Calculated properties

Formula, Space group, System, observed, Theory, Remark, Result
ZrSnO4, C2/c, "(001) facet, 5.7 Å thick layer", -, HISS, doubtful: it includes the strain energy of another functional's geometry, surface energy γ 1.73 J/m^2
Na5RuO4, C2/m, -, -, hybrid DFT (HSE06), -, V/N 14.4 A^3/atom
Nb6PtAg, Pm-3, -, -, HSE12, -, "near-Fermi-level density of states (DOS, window half-width ≈ 0.4 eV) 0.766 states/eV per atom"
NbRh, P4/mmm, "substitutional Pd on the Rh site, 25% Pd-doped", -, DFT-PBEsol, -, "near-Fermi-level density of states (DOS, window half-width ≈ 0.4 eV) 0.810 states/eV per atom"
Ca5AuZn4, P4/mmm, "(110) facet, 5.1 Å thick layer", -, DFT-PBEsol, -, surface energy γ 0.67 J/m^2
"lead(II,IV) oxide", Pbam, "substitutional P on the O site (3-fold site), 1 out of 16", -, r2SCAN+rVV10, "doubtful: the moment doesn't fit the electron count, so bands are partly filled on this k-mesh", cell spin magnetic moment 0.875 Bohr magnetons; maximum atom-resolved spin moment 0.291 Bohr magnetons
Rb2NaCrF6, Fm-3m, -, volume = 14.91 Å³/atom (diffraction), SevenNet-0 (machine-learned potential), -, V/N 15.8 A^3/atom
LaPdP, P63/mmc, -, -, r2SCAN+SOC, doubtful: it includes the strain energy of another functional's geometry, formation energy -1.45 eV per atom
ZrVO4, P2/c, "neutral Zr vacancy, 24-atom cell, from the pure elements", -, hybrid DFT (HSE06), doubtful: it includes the strain energy of another functional's geometry, energy of formation 10.80 eV
Au5Zn2, C2/c, "(110) facet, 9.1 Å thick layer", -, r2SCAN+SOC, -, "near-Fermi-level density of states (DOS, window half-width ≈ 0.2 eV) 0.296 states/eV per atom"
CaY2Te3, Immm, -, -, DFT-PBEsol, -, formation energy -1.46 eV per atom
WAlO4, C2/m, "substitutional Be on the Al site, 1 out of 6", -, hybrid DFT (HSE06), -, theoretical largest gap near E_F 1.273 eV; theoretical occupied-unoccupied gap 0.000 eV
Tl2Cu2GeTe4, Fmm2, "neutral Te vacancy defect (site 2 of 2), pure-element reservoirs, 36-atom supercell", -, DFT (LDA), doubtful: it includes the strain energy of another functional's geometry, energy of formation 1.50 eV
MgZr2, C2/m, "substitutional Hf on the Zr site, 1 out of 24", -, r2SCAN+SOC, doubtful: it includes the strain energy of another functional's geometry, substitution energy 0.02 eV
GeSb2Te4, Cm, -, -, SCAN+rVV10, -, theoretical energy band gap 0.22 eV
Hf4C2AsTe, P-6m2, -, -, SevenNet-l3i5 (machine-learned potential), -, V/N 16.8 A^3/atom
europium(II) iodide, Pbca, -, -, HSEsol, -, maximum atom-resolved spin moment 6.981 Bohr magnetons
CaY2Ag6, P6/mmm, "(10-10) facet, 14.0 Å thick layer", -, r2SCAN+SOC, -, WF 3.82 eV
Ni6CuAgAl4, I4/mmm, -, -, DFT-PBEsol, -, V/N 11.9 A^3/atom
La2Y3LuO9, P3m1, -, -, PBE0, -, theoretical largest gap near E_F 6.266 eV; theoretical occupied-unoccupied gap 6.266 eV
zinc-blende beryllium oxide, -, "substitutional Cl on the O site, 1 out of 27", -, DFT (r2SCAN), -, a-axis length 3.840 Å; ⟨d⟩ from the doped site to its 4 NNs 1.987 Å; change in cell volume per atom 3.523 %
TiMo3, Cmmm, "(010) facet, 11.2 Å thick layer", -, PET-MAD-S 1.6 (machine-learned potential), -, surface energy γ 2.74 J/m^2
MgGa2GeN4, I-42m, "(100) facet, 11.4 Å thick layer", -, hybrid DFT (HSE06), -, theoretical energy band gap 0.97 eV
Ta3W3Mo, R3m, "(11-20) facet, 4.5 Å thick layer", -, hybrid DFT (HSE06), -, theoretical energy band gap 0.00 eV
Mg2Sc2MnS6, C2/m, -, -, optPBE-vdW, doubtful, effective mass of electrons 0.62 m_e
IrNi5, C2/m, -, -, hybrid DFT (HSE06), doubtful: it includes the strain energy of another functional's geometry, formation energy -0.04 eV per atom
NbVO5, Pnma, "Ir substituting for Nb, 1 in 4", -, r2SCAN+D3(BJ), -, cell spin magnetic moment 2 Bohr magnetons; maximum atom-resolved spin moment 0.843 Bohr magnetons
Pb2Bi2S3Po2, P-3m1, "P substituting for Po, 1 in 8", -, PET-MAD-S 1.6 (machine-learned potential), doubtful: it includes the strain energy of another functional's geometry, substitution energy 0.79 eV
rutile (titanium dioxide), -, -, "volume = 10.39 Å³/atom (300 K, diffraction)", DFT (r2SCAN), -, V/N 10.5 A^3/atom
Sr3PdSn3Bi2, P-62m, "(10-10) surface, 14.1 Å film", -, BEEF-vdW, -, theoretical energy band gap 0.00 eV
AgCr4MnSe8, I-4m2, -, -, TM, -, "near-Fermi-level density of states (DOS, window half-width ≈ 0.4 eV) 0.275 states/eV per atom; spin polarization around the Fermi energy 79.82 %; maximum atom-resolved spin moment 4.146 Bohr magnetons"
SrMgPd5P2, P4/mmm, "neutral Mg interstitial, 36-atom supercell", -, DFT (r2SCAN), -, "near-Fermi-level density of states (DOS, window half-width ≈ 0.4 eV) 0.278 states/eV per atom"